First-principles data

Calculations on CrIrSc₂O₈ in Cmmm with GGA-PBEsol yield a calculated band gap Eg of 0.00 eV.

With HSE06 hybrid DFT, we obtain for Co₂W in C2/m (pressure: 12 GPa) a calculated band gap Eg of 0.00 eV.

Calculations on a nanosheet of GeSeTe (+1% in-plane biaxial strain) with HSE06 hybrid DFT yield a calculated band gap Eg of 0.00 eV.

With DD-RSH-CAM, we obtain for B₈P₆SbAs in Amm2 (-3.6% axial strain along [001] at fixed cross-section) a calculated band gap Eg of 1.30 eV.

With r2SCAN meta-GGA, we obtain for AlCu₂Ni₃ in C2/m a calculated band gap Eg of 0.00 eV.

Calculations on Pt₃Ti in Pmmn with HSEsol yield a calculated band gap Eg of 0.00 eV.

With evGW@r2SCAN, we obtain for Cd₃BeS₂Se₂ in R3m (in the BeZn₃S₂Se₂ lattice) a calculated band gap Eg of 2.87 eV.

With HSE06 hybrid DFT, we obtain for HgZn₇Se₇Te in P3m1 a calculated band gap Eg of 1.14 eV.

With HSE06 hybrid DFT, we obtain for MnK₂CsO₄ in I4̄2m a calculated band gap Eg of 3.76 eV.

Calculations on ZnFe₂Sc₂ in Immm with PBEsol+SOC yield a calculated band gap Eg of 0.00 eV.

Calculations on HgMgNa₂F₆ in R3 with r2SCAN meta-GGA yield a calculated band gap Eg of 3.00 eV.

With TASK, we obtain for InZn₂LaMg in C2 a calculated band gap Eg of 0.00 eV.

Calculations on W₄Te₇S in Pm (biaxial ε∥ = -1.5%, (001) plane) with HSEsol yield a calculated band gap Eg of 0.00 eV.

Calculations on GaAl3N2Sb2 in Pm with MVS yield a calculated band gap Eg of 0.00 eV.

Calculations on Au (uniaxial strain ∥ [110]: +2.4%) with HSE06 hybrid DFT yield a calculated band gap Eg of 0.00 eV. In experiments on unstrained Au (Fm-3m), the band gap is 0 eV (a metal, no gap).

With HSE06 hybrid DFT, we obtain for Al₄CuCo₂Ni in R3̄m a calculated band gap Eg of 0.00 eV.

With DFT-LDA, we obtain for BiLiCa in P4/nmm a calculated band gap Eg of 0.77 eV.

With DFT-LDA, we obtain for VMo₃S₈ in P6̄m2 (pressure: 3 GPa) a calculated band gap Eg of 0.00 eV.

Calculations on Y2Ge2O7 in P43212 with HSE06 hybrid DFT yield a calculated band gap Eg of 5.84 eV.

Calculations on Ta8Ge in I4/mmm (on the lattice of Ta8Sn) with HSE06 hybrid DFT yield a calculated band gap Eg of 0.00 eV.

With HSE06+D3, we obtain for C₁₈H₁₀Cl₂O₂Se₂ in P1̄ a calculated band gap Eg of 1.93 eV.

Calculations on RbAgSiCl6 in P312 (at 1 GPa) with DD-r2SCANH yield a calculated band gap Eg of 6.13 eV.

With HSE06 hybrid DFT, we obtain for Fe5Hg in Cmmm a calculated band gap Eg of 0.00 eV.

With DD-r2SCANH, we obtain for YbH4N2 in I41/amd (remark: 4f levels left out) a calculated band gap Eg of 5.47 eV.